First-principles data

Li4Ni3Fe4O11 (space group I4mm) was studied in r2SCAN+U, where its formation energy equals -1.67 eV per atom.

Within r2SCAN+U, V2OF3 (space group P21) is found to have a largest atomic moment of 2.00 μB, a magnetisation of 0.83 T and a lead of parallel spins over the best other order of 3 meV per magnetic atom.

Within r²SCAN, Sc3OsCl3 (space group #11) is found to have a net magnetic moment of 0.00 μB per atom.

scheelite zirconium orthogermanate was studied in r²SCAN, where its volume equals 10.5 Å³ per atom. Measurements on it find a volume of 10.41 Å³/atom (diffraction).

Ag4(AsO4)Cl (space group #4) was studied in HSE, where its calculated least direct gap equals 1.78 eV.

NaAsSe2 (space group #9) was studied in r2SCAN+rVV10, where its calculated band gap equals 1.26 eV. When NaAsSe2 (gamma, monoclinic Pc) is measured, the band gap is 1.87 eV (powder, 300 K, diffuse reflectance).

Within r²SCAN, Ca2MnCuSi2 (space group #49) is found to have a density of 3.53 g/cm³, an energy above competing phases of 31 meV/atom, a cohesive energy of 3.89 eV/atom and a states at Fermi level of 0.27 per eV per atom.

CsBaLuI6 (space group #149) was studied in GGA-PBE, where its volume equals 57.6 Å³ per atom.

Within HSE, RbAsF6 (space group R-3m) is found to have a calculated least direct gap of 8.08 eV.

EuAcO3 (space group #62) was studied in the free ion's multiplets, where its free f ion's effective moment at 300 K equals 3.1 μB.

Within GGA-PBE, SmVO3 (space group Pnma) (remark: 4f moments left out) is found to have a largest atomic moment of 1.32 μB, a magnetisation of 0.00 T, a size of the spin polarisation at Fermi level of 0.0 % and a lead of parallel spins over the best other order of -6 meV per magnetic atom.

Within HSEsol, wurtz-stannite AgCd2GaS4 is found to have a calculated least direct gap of 2.16 eV, a density of 4.83 g/cm³ and an energy above competing phases of -1 meV/atom. Measurements on it find a band gap of 2.28 eV (single crystal, 297 K, optical absorption edge) and a density of 4.7557 g/cm³ (orthorhombic, X-ray density).

Within r²SCAN, LiGa (space group Fd-3m) is found to have a shear modulus of 44 GPa and a Young's modulus of 103 GPa.

BeAlB (space group #216) was studied in r2SCAN+rVV10, where its density equals 2.57 g/cm³, its cohesive energy equals 4.73 eV/atom and its states at Fermi level equals 0.015 per eV per atom.

Within HSE, Sb4Si3S12 (space group #195) is found to have a calculated band gap of 1.49 eV.

RbRhOF4 (space group C2/m) was studied in r2SCAN+rVV10, where its shear modulus equals 30.5 GPa and its Young's modulus equals 75.2 GPa.